Calculated properties

Compound & Space group & System & Method & Remark & Volume per atom [Å3/atom] & measured \\
\hline
triclinic C$_{8}$H$_{6}$N$_{2}$O$_{2}$S$_{4}$ & P$\bar{1}$, triclinic & at 6 GPa & rVV10 & - & 10 & C8H6N2O2S4 (P-1) at ambient pressure: volume 12.81 Å³/atom (298 K, diffraction) \\
Na3YCl6 & R-3 & - & PET-OMAD-S+D3(BJ) (machine-learned potential) & - & 25 & Na3YCl6 (P21/c): volume 25.23 Å³/atom (293 K, diffraction) \\
LaCoRhPt3 & Imma & - & HSE06 hybrid DFT & not the ground state & 18 & - \\
tetragonal ordered FeIr$_{2}$Ga$_{0.5}$Al$_{0.5}$ & P4/mmm, tetragonal & - & MACE-MPA-0 (machine-learned potential) & - & 14 & - \\
SrRuTeO6 & P312 & - & r2SCAN meta-GGA & - & 14 & - \\
trigonal Co$_{7}$Cu$_{5}$ & P3m1, trigonal & - & MACE-MPA-0 (machine-learned potential) & - & 11 & - \\
tetragonal CdCuGe$_{2}$As$_{4}$ & I$\bar{4}$, tetragonal & -2.4% (001) biaxial strain & r2SCAN meta-GGA & - & 23 & - \\
tetragonal CuPt$_{2}$Co & P4/mmm, tetragonal & - & r2SCAN meta-GGA & - & 13 & - \\
cubic TlNaGeF$_{6}$ & F$\bar{4}$3m, cubic & - & PET-MAD-S 1.6 (machine-learned potential) & - & 16 & - \\
tetragonal ordered In$_{0.2}$Al$_{0.8}$P$_{0.2}$Sb$_{0.8}$ & I$\bar{4}$, tetragonal & at 0.5 GPa & DFT (PBEsol) & - & 28 & - \\
rhombohedral Sn$_{4}$InAu$_{2}$ & R$\bar{3}$m, rhombohedral & - & r2SCAN meta-GGA & - & 26 & - \\
tetragonal Co$_{4}$Ag & I4/m, tetragonal & +3% (001) biaxial strain & DFT (PBEsol) & - & 12 & - \\